DFT results

compound & symmetry & case & theory & remark & formation energy [eV per atom] & measured \\
\hline
La2Ru6Si3Ge & P-6m2 & - & DFT (PBEsol) & - & -0.58 & - \\
CuGa$_2$N$_4$Si & P-6m2, no. 187 & - & PET-OMAD-S (machine-learned potential) & - & -0.29 & - \\
FeCrAs$_2$ & Pmc2$_1$, No. 26 & - & SevenNet-l3i5 (machine-learned potential) & doubtful: it relaxed to a cell whose proportions differ from the given one's by over 8% & -0.24 & - \\
ordered K$_2$Na$_2$OI$_{1.5}$Cl$_{0.5}$ & Amm2, No. 38 & - & r2SCAN meta-GGA & - & -1.53 & - \\
AlN & F$\bar{4}$3m, No. 216 & - & PET-OMat-S (machine-learned potential) & - & -1.45 & AlN (hexagonal, P63mc): formation enthalpy = -318 kJ/mol (298 K) \\
hexagonal NbB$_2$ & - & - & DFT (PBEsol) & - & -0.79 & formation enthalpy = -255.9 kJ/mol (298 K, fluorine bomb calorimetry) \\
ordered Sn$_{0.5}$Ge$_{0.5}$Se & Pmc2$_1$, No. 26 & - & PET-OMat-S (machine-learned potential) & doubtful: it includes the strain energy of another functional's geometry & -0.32 & - \\
Sb$_2$STe$_2$ & R3m, No. 160 & isolated sheet, layer count 1 & BLYP & doubtful: it includes the strain energy of another functional's geometry & -0.03 & - \\
ordered Mg$_{1.5}$Cd$_{0.5}$NI & Cmm2, No. 35 & - & DFT (PBEsol) & - & -0.58 & - \\
ordered TiSn$_{0.5}$Si$_{0.5}$O$_4$ & I$\bar{4}$m2, No. 119 & - & r2SCAN meta-GGA & - & -2.57 & - \\
TiSc$_2$N$_3$ & Immm, No. 71 & - & DFT (PBE) & - & -1.85 & - \\
WBa$_2$TeO$_8$ & I$\bar{4}$, No. 82 & - & DFT (PBEsol) & - & -2.26 & - \\